Compound & Space group & Case & Theory & Remark & Result & experiment \\
\hline
B1 TaC & - & - & AM05 & - & DOS near E_F (about ±0.2 eV) 0.306 states/eV per atom; mean Fermi speed 9.859 10⁵ m/s; isotropic shear modulus μ (Hill approximation) 230.0 GPa; E_VRH 565.9 GPa; single-crystal elastic constant C11 784.5 GPa; single-crystal elastic constant C12 132.1 GPa & shear modulus = 216 GPa (room-temperature experiment of Brown et al. 1966), Young's modulus = 560 GPa, C11 = 595 GPa (B1, single crystal, ultrasonics), C12 = 150 GPa (B1, single crystal, neutron data) \\
Zn2SeTe & P-6m2 & - & LDA (VWN) & - & DOS near E_F (about ±0.2 eV) 0.245 states/eV per atom; mean Fermi speed 5.164 10⁵ m/s & - \\
CoZn & P-6m2 & - & GGA-PBE & - & DOS near E_F (about ±0.2 eV) 1.095 states/eV per atom; mean Fermi speed 2.695 10⁵ m/s; DOS spin polarization near E_F -62.66 %; maximum local spin moment 1.403 Bohr magnetons & - \\
MnCoNi6 & P4/mmm & - & GGA-PBE & - & DOS near E_F (about ±0.2 eV) 1.138 states/eV per atom; DOS spin polarization near E_F -64.88 %; maximum local spin moment 3.284 Bohr magnetons & - \\
LaPbGe & P-6m2 & - & GGA-PBEsol & - & DOS near E_F (about ±0.2 eV) 0.569 states/eV per atom; mean Fermi speed 5.668 10⁵ m/s & - \\
Ru2RhNiAl4 & R-3m & uniaxial strain ∥ [0001]: -2% & SCAN & - & DOS near E_F (about ±0.2 eV) 0.175 states/eV per atom & - \\
A15 V3Ga & Pm-3n & non-spin-polarized & WC & - & DOS near E_F (about ±0.2 eV) 1.901 states/eV per atom & - \\
Na2Mg2GeSe & Pmm2 & - & r²SCAN & - & DOS near E_F (about ±0.2 eV) 0.205 states/eV per atom & - \\
Ba2LiSbO4 & P4/mmm & - & PBEsol+D3 & - & DOS near E_F (about ±0.2 eV) 0.432 states/eV per atom & - \\
Ti2CS2 & I4/mmm & at 6 GPa & LDA & doubtful & DOS near E_F (about ±0.2 eV) 0.294 states/eV per atom & - \\
SrFe2ZrO6 & Imm2 & - & GGA-PBE & - & DOS near E_F (about ±0.2 eV) 0.579 states/eV per atom; DOS spin polarization near E_F -60.76 %; maximum local spin moment 2.808 Bohr magnetons & - \\
B2 HfPt & Pm-3m & - & GGA-PBE & - & DOS near E_F (about ±0.2 eV) 0.802 states/eV per atom; mean Fermi speed 6.260 10⁵ m/s & - \\
Pd4GeSi3 & R3 & - & r²SCAN & - & DOS near E_F (about ±0.2 eV) 0.268 states/eV per atom & - \\
Sr2AlBiO6 & P4/mmm & at the lattice parameters of Sr2ScBiO6 & GGA-PBE & doubtful & DOS near E_F (about ±0.2 eV) 0.346 states/eV per atom & - \\
FeVSe2Te2 & - & ultrathin sheet & GGA-PBEsol & doubtful & DOS near E_F (about ±0.2 eV) 0.349 states/eV per atom & - \\
SrRuO3 & I4/mcm & -1.2% biaxial strain in the (001) plane & vdW-DF-cx & - & DOS near E_F (about ±0.2 eV) 0.590 states/eV per atom; DOS spin polarization near E_F -15.46 %; maximum local spin moment 1.038 Bohr magnetons & unstrained SrRuO3 (perovskite, Pnma): ordered moment = 1.4 μB (for Ru, neutron diffraction) \\
Ni3Cu3Sn2 & Amm2 & ε_biax = +3.6% in the (001) plane & GGA-PBEsol & - & DOS near E_F (about ±0.2 eV) 0.539 states/eV per atom; elastic strain energy 22.66 meV per atom; average in-plane stress (tensile positive) 7.290 GPa & - \\
IrNi2Cu2Al5 & Cm & ε_biax = +2% in the (001) plane & GGA-PBE & - & DOS near E_F (about ±0.2 eV) 0.371 states/eV per atom; elastic strain energy 8.724 meV per atom; average in-plane stress (tensile positive) 4.895 GPa & - \\
ZnGeN2 & Ima2 & P = 10 GPa & GGA-PBEsol & - & DOS near E_F (about ±0.2 eV) 0.087 states/eV per atom & - \\
HfNiGe2Si2 & F222 & - & LDA & - & DOS near E_F (about ±0.2 eV) 0.571 states/eV per atom & - \\
HgS & P3_121 & P = 2 GPa & LAK & - & DOS near E_F (about ±0.2 eV) 0.249 states/eV per atom & - \\
Ti4Si3C & Fmmm & - & SCAN & - & DOS near E_F (about ±0.2 eV) 0.445 states/eV per atom & - \\
Si4GeCSn2 & Cm & ε_biax = -0.75% in the (001) plane & GGA-PBEsol & - & DOS near E_F (about ±0.2 eV) 0.128 states/eV per atom; elastic strain energy 1.140 meV per atom; average in-plane stress (tensile positive) -1.119 GPa & - \\
Ti2CS MAX phase & - & - & r2SCAN+rVV10 & - & DOS near E_F (about ±0.2 eV) 0.236 states/eV per atom & - \\